First-principles data

compound; space group; system; theory; computed direct band gap [eV]; lab value
beta-InSe; P63/mmc; sheet, 2 layers; HSE06@PBE; 1.763; bulk InSe (P63/mmc): band gap 1.34 eV (12 K, photoluminescence)